According to non-SCC DFTB (tight binding), coesite (SiO2) (space group No. 15) (-1.5% biaxial strain in the (001) plane) (remark: without LO-TO splitting) has a highest zone-center phonon frequency of 1285 cm-1. As measured, unstrained SiO2 (rutile (stishovite), P42/mnm) has a highest zone-centre phonon of 967 cm⁻¹ (Raman scattering).
At the DFT-r2SCAN level, a 2D sheet of tin selenide SnSe (+2.4% biaxial strain in its plane) shows an electron affinity of 3.26 eV.
At the LAK level, PbGeCO (space group P3m1) shows a calculated band gap of 0.00 eV.
According to GW (G0W0 from LDA), cubic perovskite KMgF3 (+3% biaxial strain in the (001) plane) has a calculated band gap of 11.32 eV.
According to DFT-PBE, the indium niobium carbide InNbC2 (space group No. 186) (on the lattice of InVC2) has a hole mass (harmonic mean over directions) of 0.616 m_e.
According to PBE+D3(BJ), the molybdenum tungsten sulfide Mo3WS8 (space group No. 187) has a hole mass (harmonic mean over directions) of 0.722 m_e.
According to DFT-PBE, Cd3AlGaSnO8 (space group No. 8) (-1% biaxial strain in the (010) plane) has a lattice constant a of 18.16 Å, a lattice constant b of 3.408 Å, a lattice constant c of 5.904 Å, a density of 6.235 g/cm³, a mean distance to the nearest neighbour of 2.016 Å and a shortest distance from Al to its first shell of neighbours of 1.872 Å.
At the DFT-r2SCAN level, the calcium palladium oxide Ca4PdO6 (space group No. 167) (-2.4% biaxial strain in the (0001) plane) shows a lattice constant a of 9.076 Å, a lattice constant c of 11.39 Å, a density of 4.447 g/cm³, a mean distance to the nearest neighbour of 2.152 Å, a shortest distance from Pd to its first shell of neighbours of 2.013 Å and a longest distance from Pd to its first shell of neighbours of 2.013 Å.